First-principles data

* Si$_{9}$C (space group Imm2): DFT (PBEsol) theoretical band gap 0.0 eV
* LaYAl$_{2}$O$_{6}$ (space group P4/mmm), +2.25% [110]/[001] shear strain: r2SCAN meta-GGA theoretical band gap 3.7 eV
* rock-salt NbC: DFT (PBEsol) density 7.922 g/cm³, mean distance to the nearest neighbour 2.224 Å, lattice constant a 4.447 Å, mean distance from the Nb site to its 6 nearest neighbours 2.224 Å [experiment: density 7.82 g/cm³ (face-centred cubic), a = 4.48 Å (NaCl type)]
* PdNi9Al2 (space group P4/mmm), -2% biaxial strain in the (001) plane: DFT (PBE) density of states within about 0.4 eV of the Fermi level 1.121 states/eV per atom, spin polarisation near the Fermi level -31.47 %, largest spin moment on one atom 0.431 μB, energy relative to the unstrained cell 6.672 meV/atom, mean in-plane stress, positive in tension -4.686 GPa
* MgZnO$_{2}$ (space group Cmmm), starting from Cmmm polymorph 1: GW (G0W0 from PBEsol) theoretical smallest direct gap 3.731 eV [experiment: MgZnO2 (alloy, P63mc): band gap 4.5 eV (film)]
* Hf5Nb3C8 (space group P4mm): SevenNet-l3i5 (machine-learned potential) lowest optical phonon at the zone centre (negative if imaginary) 58.89 cm⁻¹
* InGaAl2O6 (space group Cm), -2% uniaxial strain along [100]: PBE+D3 (remark: doubtful) hole mass (harmonic mean over directions) 0.905 m_e
* Al$_{5}$BN$_{6}$ (space group R3), under uniaxial strain of -1.2% in the [0001] direction: DFT (PBEsol) mean transverse strain 0.261 %
* In3V5O14 (space group P31m): PBE+U lattice constant a 8.835 Å, lattice constant c 5.346 Å
* WMoS2Se2 (space group Pm), +1% biaxial strain in the (001) plane: HSE06@PBE theoretical band gap 1.1 eV [experiment: WMoS2Se2 (alloy, P63/mmc): optical gap 1.74 eV (nanostructure, UV-Vis absorbance)]
* Ni3Sn2Sb2 (space group C2/m): DFT (PBEsol) density of states within about 0.2 eV of the Fermi level 0.408 states/eV per atom
* B$_{2}$AsSb (space group P$\bar{4}$m2), -1% biaxial strain parallel to (001): WC energy relative to the unstrained cell 2.421 meV/atom, mean in-plane stress, positive in tension -2.466 GPa